Computed values

With rSCAN, we obtain for a 2D form of rhombohedral tungsten(IV) sulfide (4 layers) (remark: doubtful) a CBM depth below vacuum of 4.01 eV.
Calculations on a neutral La-on-Hf antisite in KLaHf2O6 (space group I-42m, tetragonal) (40-atom cell, from the pure elements) with SevenNet-0 (machine-learned potential) yield a formation energy E_f of 3.89 eV.
Calculations on ordered Si0.875Ge0.125 (space group P-43m, cubic) with PBEsol yield a highest Gamma-point phonon wavenumber of the calculated cell of 497.1 cm^-1 and a ΔE_mix vs. Fd-3m Ge and Fd-3m Si of 7.238 meV/atom.
Calculations on the (0001) facet of 4H-metallic silver (7.1 Å film) with PBE+rVV10L yield a theoretical bandgap energy of 0.00 eV. Experimentally, bulk Ag (Fm-3m) has a band gap of 0 eV (a metal, no gap).
Calculations on the (010) facet of RuNiGeSi (space group Pmn2_1, orthorhombic) (11.0 Å film) with PBEsol yield an E_surf of 2.46 J/m².
Calculations on the (001) facet of V2NbTa2C5 (space group Immm, orthorhombic) (23.0 Å film) with revPBE (remark: doubtful: it includes the strain energy of another functional's geometry) yield an E_surf of 3.34 J/m².
Calculations on GeSSe (space group P3m1, trigonal) with LAK yield a theoretical HOMO-LUMO gap of 0.198 eV.
With SevenNet-0 (machine-learned potential), we obtain for Fe on the Mo site in NbMoS2Se2 (space group P-6m2, hexagonal) (1 in 4) (remark: doubtful: it includes the strain energy of another functional's geometry) a substitution energy E_sub of 2.05 eV.
Calculations on Ga2Al3As4Sb (space group R3m, rhombohedral) with PBE yield a bulk modulus B0 of 60 GPa.
With PBE, we obtain for the (11-20) facet of wurtzite gallium monoarsenide (space group P6_3mc, hexagonal) (10.1 Å film) a theoretical bandgap energy of 1.13 eV. When bulk GaAs (F-43m) is measured, the band gap is 1.42 eV (300 K).
With HSE06@PBE, we obtain for YAlO3 (yttrium monoaluminate) (space group R-3c, rhombohedral) a theoretical bandgap energy of 7.05 eV.
With PBE, we obtain for the (010) facet of Co3NiCu (space group Imm2, orthorhombic) (3.5 Å film) a magnetic moment of 1.24 μB per atom.
Calculations on ordered Sn0.125Si0.375Ge0.5 (space group Amm2, orthorhombic) with PBE yield a lattice parameter a of 4.065 angstrom, a b lattice parameter of 8.148 angstrom, a c-axis lattice parameter of 11.54 angstrom, a mass per unit volume of 4.289 g/cm³, an average distance from each atom to its closest neighbor of 2.457 angstrom and an avg. distance from Ge to its 4 NNs of 2.496 angstrom.
Calculations on the (11-20) facet of ordered CdS0.75Se0.25 (space group P3m1, trigonal) (6.4 Å film) with PBE yield an ionization potential of 6.00 eV.
With optB86b-vdW, we obtain for cristobalite-like germanium(IV) selenide (space group I-42d, tetragonal) a theoretical smallest valence-to-conduction band gap at the same k-point of 1.615 eV. When GeSe2 (P21/c) is measured, the band gap is 2.5 eV (crystalline).
With r²SCAN, we obtain for a (010)-oriented film of NaO2 (sodium hyperoxide) (about 8 Å thick) an electronic density of states near the Fermi level (within about 0.2 eV) of 1.024 states/eV per atom.